We ran r²SCAN+rVV10 on Ba₂InO₃F (space group I4mm) and found that its density is 6.37 g/cm³, its energy above competing phases is -20 meV/atom and its cohesive energy is 5.24 eV/atom.
We ran r²SCAN+rVV10 with independent particles and HSE06's gap, where absorption reaches 1 per μm on ZnInSbTe (space group Pmn2₁) and found that its photon energy at which absorption reaches 1 per μm is 1.26 eV.
When LiH₂AsO₄ (space group Fdd2) (compare: mixture) is calculated with DFT (PBEsol), the volume in PBEsol is 10.68 Å³ per atom and the formation energy in PBEsol is -1.414 eV per atom. In experiments on LiH2AsO4 (Pna21), the volume is 11.31 Å³/atom (diffraction).
We ran r²SCAN+rVV10 on K4PdAuH8 (space group C2/m) and found that its calculated band gap is 0.00 eV.